Simulation summary

When orthorhombic CrNb₂CN₂ (Immm) (biaxially strained by +3% in the (010) plane) is calculated with r2SCAN+rVV10, the mean atomic volume is 10.8 Å3/atom.

We ran r2SCAN+D3(BJ)-ATM on Sc2BiTe (C2/m) and found that its mean atomic volume is 25.9 Å3/atom.

We ran r2SCAN on CsRbK2Au2P2 (Pm) and found that its mean atomic volume is 30.8 Å3/atom.

We ran HSE06+D3 on hexagonal Te₂Se (P6₃mc) (+2% strain applied along the [11̄00] axis) and found that its mean atomic volume is 30.1 Å3/atom.

When tetragonal Ir-In-Al compound Ir₃In₂Al (P4/mmm) is calculated with HSE06, the mean atomic volume is 15.5 Å3/atom.

When hexagonal Hf-Cu compound HfCu₂ (P6/mmm) is calculated with TM, the mean atomic volume is 14.5 Å3/atom.

When tetragonal calcium copper silicide CaCuSi₃ (I4mm) is calculated with rev-vdW-DF2, the mean atomic volume is 17.0 Å3/atom.

When tetragonal lutetium zirconium titanium phosphide LuZrTi₂P₂ (I4mm) is calculated with OFR2, the mean atomic volume is 16.9 Å3/atom.

When Ca2SrCl6 (P-62m) is calculated with PBEsol, the mean atomic volume is 22.9 Å3/atom.

As measured, SnS (Pnma) at ambient pressure has a volume of 24.31 Å³/atom (diffraction). When alpha-stannous sulfide (at p = 4 GPa) is calculated with PBEsol, the mean atomic volume is 21.6 Å3/atom.

When hexagonal scandium hafnium nitride ScHfN (P6̄m2) is calculated with r2SCAN+SOC, the mean atomic volume is 15.4 Å3/atom.

We ran PBEsol on ScRh2Ni (P4/mmm) and found that its mean atomic volume is 13.8 Å3/atom.

When Pb2SnS2Te (P-3m1) (at 4 GPa) is calculated with LDA, the mean atomic volume is 24.9 Å3/atom.

We ran r2SCANh on trigonal indium gallium nitride InGaN₂ (P3m1) (-3% strain applied along the [0001] axis) and found that its mean atomic volume is 13.2 Å3/atom.

We ran r2SCAN on rhombohedral Lu-Co-Ni compound Lu₂CoNi₃ (R3̄m) and found that its mean atomic volume is 14.6 Å3/atom.

We ran SevenNet-0 (machine-learned potential) on cubic BaSrMgWO₆ (F4̄3m) (at p = 2.5 GPa) and found that its mean atomic volume is 13.2 Å3/atom.

When orthorhombic Cd₅MgS₄Se₂ (Pmm2) is calculated with PBEsol, the mean atomic volume is 25.4 Å3/atom.

In the lab, unstrained In2O3 (R-3c) shows a volume of 12.61 Å³/atom (diffraction). When rh-diindium trioxide (biaxially strained by -0.75% in the (112̄0) plane) is calculated with LDA, the mean atomic volume is 12.5 Å3/atom.

When orthorhombic BeZn₃SeTe₃ (Pmm2) is calculated with PET-MAD-S 1.6+D3(BJ) (machine-learned potential), the mean atomic volume is 24.9 Å3/atom.

We ran PBEsol on hexagonal TiAs (titanium monoarsenide) (P6̄m2) (biaxially strained by -2% in the (0001) plane) and found that its mean atomic volume is 16.6 Å3/atom.

We ran PBEsol on orthorhombic lead cadmium telluride Pb₄CdTe₅ (Immm) and found that its mean atomic volume is 32.1 Å3/atom.

When Mo3P (I-42m) is measured, the volume is 14.46 Å³/atom (173 K, diffraction). We ran PET-MAD-S 1.6 (machine-learned potential) on Mo3P (Pm-3n) and found that its mean atomic volume is 14.3 Å3/atom.

When tetragonal La₂Pd₂PBiO₂ (P4mm) is calculated with r2SCAN, the mean atomic volume is 19.8 Å3/atom.

We ran r2SCAN on YPt2Al3 (P6/mmm) and found that its mean atomic volume is 17.4 Å3/atom.

When cubic tantalum selenide Ta₃Se (Pm3̄n) is calculated with PBEsol, the mean atomic volume is 16.8 Å3/atom.

We ran SevenNet-l3i5 (machine-learned potential) on trigonal MgAs₂O₆ (P3̄1m) and found that its mean atomic volume is 10.5 Å3/atom.

In experiments on Ti (P63/mmc), the volume is 17.64 Å³/atom (diffraction). When cubic Ti (titanium) (Pm3̄n) is calculated with TM (remark: doubtful), the mean atomic volume is 17.4 Å3/atom.

As measured, FeGa2S4 (P-3m1) has a volume of 19.91 Å³/atom (diffraction). We ran PBEsol on tetragonal FeGa₂S₄ (iron thiogallate) (P4̄2m) (remark: not the ground state) and found that its mean atomic volume is 20.1 Å3/atom.

When Ge2BiSbSe5 (Cm) is calculated with MS-B86bl, the mean atomic volume is 27.1 Å3/atom.

We ran OFR2 on orthorhombic In₃GaP₃As (Amm2) and found that its mean atomic volume is 24.7 Å3/atom.

When orthorhombic InAl₃PAs₃ (Pmm2) (at p = 8 GPa) is calculated with PBEsol, the mean atomic volume is 21.3 Å3/atom.

When trigonal In₂GaTe₂Se (P3̄m1) (biaxially strained by -1.5% in the (112̄0) plane) is calculated with PBEsol, the mean atomic volume is 25.6 Å3/atom.